C12H16F4O4 (P-1): theory against experiment

Volume. Calculations give 8.26 Å³/atom with r²SCAN+rVV10. Experiment gives 9.14 Å³/atom (291 K, diffraction).